{"formula": "Cs2LiSbI6", "sg": "Fm-3m", "xc": "PBEsol", "atomic volume [Å^3/atom]": 41}
{"formula": "Ta2O5", "sg": "Pmm2", "case": "(001)-plane biaxial strain: -3%", "xc": "PET-OMAD-S+D3(BJ) (machine-learned potential)", "atomic volume [Å^3/atom]": 12, "expt.": "unstrained Ta2O5 (Pmmm): volume = 12.73 Å³/atom (diffraction)"}
{"formula": "NbSi3C4", "sg": "P3m1", "xc": "r2SCAN", "atomic volume [Å^3/atom]": 11}
{"formula": "Ni2SeS", "sg": "P-6m2", "xc": "PBE", "atomic volume [Å^3/atom]": 14}
{"formula": "TlAlSe2", "sg": "I4/mcm", "xc": "LDA", "atomic volume [Å^3/atom]": 24}
{"formula": "Ge2SSe", "sg": "R-3m", "xc": "PBEsol", "atomic volume [Å^3/atom]": 20}
{"formula": "K", "sg": "Fm-3m", "xc": "PBEsol", "atomic volume [Å^3/atom]": 71, "expt.": "K (Im-3m): volume = 71.77 Å³/atom (66 K, diffraction)"}
{"formula": "MgZn3O4", "sg": "P3m1", "xc": "MACE-MPA-0 (machine-learned potential)", "atomic volume [Å^3/atom]": 12}
{"formula": "Sr2TiZrO6", "sg": "P4/mmm", "xc": "PBE", "atomic volume [Å^3/atom]": 13}
{"formula": "YNbCoAu", "sg": "Amm2", "case": "external pressure of 6 GPa", "xc": "r2SCAN", "atomic volume [Å^3/atom]": 18}
{"formula": "CuCrS2", "sg": "P-3m1", "xc": "PET-OMat-S (machine-learned potential)", "atomic volume [Å^3/atom]": 15, "expt.": "CuCrS2 (R3m): volume = 16.35 Å³/atom (300 K, diffraction)"}
{"formula": "HgCd2SeTe2", "sg": "I-4m2", "xc": "WC", "atomic volume [Å^3/atom]": 32}
{"formula": "KAuO2", "sg": "Cmcm", "case": "+1% uniaxial strain parallel to [001]", "xc": "PBE", "atomic volume [Å^3/atom]": 21, "expt.": "unstrained KAuO2 (Pmmm): volume = 15.75 Å³/atom (diffraction)"}
{"formula": "PtInPb", "sg": "Imma", "xc": "PBE", "atomic volume [Å^3/atom]": 23}
{"formula": "PtNi6CuAl8", "sg": "Pmmm", "case": "-0.5% uniaxial strain along [001]", "xc": "LDA", "atomic volume [Å^3/atom]": 12}
{"formula": "ZrTi3Re8", "sg": "P3m1", "xc": "PET-OMat-S (machine-learned potential)", "atomic volume [Å^3/atom]": 17}
{"formula": "Rb2HgF4", "sg": "I4/mmm", "case": "at 2 GPa", "xc": "PET-OMAD-S (machine-learned potential)", "atomic volume [Å^3/atom]": 20}
{"formula": "CdSnP2", "sg": "R3m", "xc": "PBEsol", "atomic volume [Å^3/atom]": 25}
{"formula": "Mn3Co2O5", "sg": "R-3m", "case": "(11-20)-plane biaxial strain: -1.5%", "xc": "PBE", "atomic volume [Å^3/atom]": 10}
{"formula": "TiTaNbC3", "sg": "P-3m1", "case": "P-3m1 chemical order, 0% hetero-pairs", "xc": "PBE", "atomic volume [Å^3/atom]": 11}
{"formula": "Pb2SnZrO6", "sg": "P4/mmm", "case": "external pressure of 12 GPa", "xc": "PBEsol", "atomic volume [Å^3/atom]": 13}
{"formula": "pyrite-type PtSb2", "sg": "Pa-3", "xc": "r2SCAN", "atomic volume [Å^3/atom]": 23, "expt.": "volume = 22.28 Å³/atom (diffraction)"}
{"formula": "Ti2MoNi", "sg": "P4/mmm", "xc": "MACE-MPA-0 (machine-learned potential)", "atomic volume [Å^3/atom]": 15}
{"formula": "SiC", "sg": "P63/mmc", "case": "+1% uniaxial strain parallel to [11-20]", "xc": "PBE", "atomic volume [Å^3/atom]": 9, "expt.": "unstrained SiC (24-layer polytype, R3m): volume = 10.37 Å³/atom (diffraction)"}
{"formula": "SnHg2SeTe2", "sg": "P3m1", "xc": "rev-vdW-DF2", "atomic volume [Å^3/atom]": 28}
{"formula": "KOsCa2O6", "sg": "Fm-3m", "xc": "PBE", "atomic volume [Å^3/atom]": 15}
{"formula": "KLaZr2O6", "sg": "Pmm2", "xc": "PBEsol", "atomic volume [Å^3/atom]": 14}
{"formula": "Nb6PtPd", "sg": "P4/mmm", "xc": "PBE", "atomic volume [Å^3/atom]": 17}
{"formula": "Cs2CuAsBr6", "sg": "P4/mmm", "xc": "PBEsol", "atomic volume [Å^3/atom]": 30}
{"formula": "Ti2CO6", "sg": "C222", "xc": "MACE-MPA-0 (machine-learned potential)", "atomic volume [Å^3/atom]": 15}
{"formula": "Ti3C2", "sg": "R3m", "xc": "GFN1-xTB (tight binding)", "atomic volume [Å^3/atom]": 12}
{"formula": "Mo2Se3Te", "sg": "P3m1", "xc": "r²SCAN+D3(BJ)", "atomic volume [Å^3/atom]": 22}